{"formula": "Ca2MnZnO2SeS", "sg": "P3m1", "xc": "GGA-PBEsol", "maximum local spin moment [μB]": 4.196}
{"formula": "Cs2MnF4", "sg": "I4/mmm", "xc": "LDA+U", "calculated band-gap energy [eV]": 3.05}
{"formula": "cubic Ni3Pb", "sg": "Pm-3m", "xc": "PBEsol+SOC", "density of electronic states g(E) within roughly 0.2 eV on either side of the Fermi level [states/eV per atom]": 0.731}
{"formula": "HfPdSb", "sg": "P-62m", "case": "-0.5% biaxial strain in the (0001) plane", "xc": "r2SCAN meta-GGA", "lattice parameter along the a axis [Å]": 6.945, "c-axis length [Å]": 4.173, "density [g/cm^3]": 11.62, "mean nearest-neighbour distance [Å]": 2.720, "distance from antimony to the closest atom in its first coordination shell [Å]": 2.619, "d_max from Sb to its first coordination shell [Å]": 2.954}
{"formula": "rhombohedral GaCoF6", "sg": "R-3", "xc": "GGA-PBEsol", "stiffness matrix element C13 [GPa]": 30.47, "stiffness matrix element C33 [GPa]": 118.2, "stiffness matrix element C44 [GPa]": 57.01, "maximum local spin moment [μB]": 3.090, "Poisson's ratio (Hill)": 0.088, "aggregate compressional wave velocity V_P [km s⁻¹]": 4.537}
{"formula": "hexagonal ScAl2B6", "sg": "P6/mmm", "xc": "vdW-DF-cx", "density of electronic states g(E) within roughly 0.2 eV on either side of the Fermi level [states/eV per atom]": 0.180}
{"formula": "tetragonal Ba2CdO3", "sg": "I4/mmm", "xc": "MS2", "harmonic average of the effective mass of holes over crystal directions [m_e]": 1.046}
{"formula": "rhombohedral Ta2Nb2SiC2", "sg": "R3m", "case": "+2.4% (0001) biaxial strain", "xc": "r2SCAN meta-GGA", "remark": "doubtful", "strain energy per atom [meV atom⁻¹]": 12.14}
{"formula": "tetragonal CeRhNiSnSb", "sg": "P4/nmm", "xc": "PET-OMat-S (machine-learned potential)", "min. optical phonon freq. at Γ (imag. as negative) [cm-1]": 55.21}
{"formula": "orthorhombic Sn5C4O", "sg": "Immm", "case": "+3% (001) biaxial strain", "xc": "HSE06 hybrid DFT", "calculated band-gap energy [eV]": 0.00}
{"formula": "A15 Ti3Ir", "sg": "Pm-3n", "observed": "volume 15.71 Å³/atom (diffraction)", "xc": "r2SCAN-L", "average volume per atom [Å³ per atom]": 15.7}
{"formula": "monoclinic TaS3", "sg": "P21/m", "xc": "r2SCAN+D3(BJ)", "average distance from the Ta site to its 8 nearest neighbors [Å]": 2.543}
{"formula": "trigonal VRu2NbN4", "sg": "P3m1", "xc": "r2SCAN meta-GGA", "density [g/cm^3]": 8.332, "mean nearest-neighbour distance [Å]": 2.046, "lattice parameter along the a axis [Å]": 2.857, "c-axis length [Å]": 11.34, "average distance from the Nb site to its 6 nearest neighbors [Å]": 2.241}
{"formula": "triclinic C6H6N4O2", "sg": "P-1", "case": "at p = 2 GPa", "observed": "C6H6N4O2 (P-1): a = 5.025, b = 7.098, c = 10.12 Å (single crystal, 153 K, single-crystal diffraction, on the paper's own axes)", "xc": "HSE06+D3", "lattice parameter along the a axis [Å]": 4.909, "b-axis lattice constant [Å]": 6.882, "c-axis length [Å]": 9.681, "density [g/cm^3]": 1.816, "mean nearest-neighbour distance [Å]": 1.150, "distance from nitrogen to the closest atom in its first coordination shell [Å]": 1.011}
{"formula": "Ca2LaPt2PdGa3", "sg": "Amm2", "case": "at 6 GPa", "xc": "GGA-PBEsol", "average volume per atom [Å³ per atom]": 18.8}
{"formula": "orthorhombic Cu5Fe", "sg": "Cmmm", "xc": "BLYP", "magnetic moment per atom [μ_B/atom]": 0.43}
{"formula": "C6H4ClNO", "sg": "P21", "case": "+1% biaxial strain in the (100) plane", "xc": "rVV10", "calculated band-gap energy [eV]": 0.50}
{"formula": "monoclinic Sn3SeTe2", "sg": "C2/c", "xc": "r2SCAN meta-GGA", "average volume per atom [Å³ per atom]": 30.7}
{"formula": "trigonal Na2ThSb2", "sg": "P-3m1", "case": "strained +0.75% in shear between [1-100] and [11-20]", "xc": "SOGGA11", "remark": "doubtful", "CBM effective mass [m_e]": 0.43}
{"formula": "monoclinic Ge2BiO3", "sg": "C2/m", "xc": "DFT-LDA", "density of electronic states g(E) within roughly 0.4 eV on either side of the Fermi level [states/eV per atom]": 0.199}
{"formula": "tetragonal RuCuC5N6O", "sg": "I4mm", "xc": "GGA-PBEsol", "average volume per atom [Å³ per atom]": 20.8}
{"formula": "tetragonal MnCu5Sb", "sg": "P4/mmm", "xc": "SevenNet-l3i5 (machine-learned potential)", "remark": "without LO-TO splitting", "highest phonon wavenumber at q = 0 (without LO–TO splitting) [cm-1]": 255}
{"formula": "rhombohedral Be3ZnSTe3", "sg": "R3m", "xc": "HSE06 hybrid DFT", "ΔE_f [eV/atom]": -0.59}
{"formula": "tetragonal CoPdAs", "sg": "P4/nmm", "xc": "r2SCAN meta-GGA", "remark": "doubtful: two programs disagree under PBEsol", "refractive index at 589 nm": 3.218}
{"formula": "orthorhombic LaPtGe2", "sg": "Cmcm", "xc": "GGA-PBEsol", "ΔE_f [eV/atom]": -0.98}
{"formula": "monoclinic ZnWO4", "case": "at p = 10 GPa", "xc": "HSE06 hybrid DFT", "calculated minimum direct energy gap [eV]": 4.492}
{"formula": "tetragonal NbCo4Al3", "sg": "I4/mmm", "xc": "GGA-PBEsol", "average volume per atom [Å³ per atom]": 12.0}
{"formula": "cubic Laves phase UAl2", "xc": "BEEF-vdW", "remark": "doubtful; without LO-TO splitting", "highest phonon wavenumber at q = 0 (without LO–TO splitting) [cm-1]": 420}
{"formula": "tetragonal Cs3H2F", "sg": "I4/mmm", "xc": "PBEsol+D3", "CBM effective mass [m_e]": 0.46}
{"formula": "TaW4Mo5", "sg": "P4/mmm", "xc": "MACE-MPA-0 (machine-learned potential)", "stiffness matrix element C44 [GPa]": 108.9, "Poisson's ratio (Hill)": 0.326, "aggregate compressional wave velocity V_P [km s⁻¹]": 5.937, "polycrystalline shear wave velocity [km s⁻¹]": 3.019, "θ_D^el [K]": 399.3}
{"formula": "orthorhombic Rb2Li2ZrS4", "sg": "C222", "case": "C222 atomic arrangement with 50% mixed pairs", "xc": "MACE-MPA-0 (machine-learned potential)", "average volume per atom [Å³ per atom]": 26.8}
{"formula": "MgCd3Zn2O6", "sg": "Cm", "xc": "GGA-PBEsol", "ΔE_f [eV/atom]": -1.44}